Calculated properties

[r2SCAN meta-GGA] Cs3Au2 in Pnma: atomic volume = 48.5 Å³ per atom
[HSE06 hybrid DFT] Ag2MgSiS4 in I-42m, No. 121: atomic volume = 21.9 Å³ per atom
[r2SCAN+rVV10] AgCd2InS4 in Pmn21, No. 31: atomic volume = 24.6 Å³ per atom
[r2SCAN meta-GGA] TbIrGa3(112) surface in Pnma, No. 62: γ_surf = 1.35 J/m^2
[r2SCAN meta-GGA] La2CuIn3 in P3m1, No. 156: magnetic moment per atom = 0.00 μB per atom
[HSEsol] NaCu7In8Te16 in I-4, No. 82: magnetic moment per atom = 0.00 μB per atom
[r2SCAN meta-GGA] Pd3Sb2S2 in C2/m, No. 12: B0 = 65 GPa
[HSE06 hybrid DFT] mullite-type Bi2Ga4O9: theoretical minimum direct band gap = 4.22 eV, theoretical band-gap energy (incl. SOC) = 4.04 eV [expt.: band gap 2.75 eV (powder)]
[HSE06 hybrid DFT] kurgantaite SrCaB5O9Cl·H2O: theoretical electronic band gap = 7.10 eV
[RPBE] Ti3MoAl2 in P-3m1, No. 164: ΔE_Cl (RPBE) = -2.282 eV
[r2SCAN+rVV10] Sc4BS3 in Cmmm, No. 65: ΔHf = -1.82 eV/atom
[r2SCAN meta-GGA] GeSi7 in P-43m, No. 215: magnetic moment per atom = 0.00 μB per atom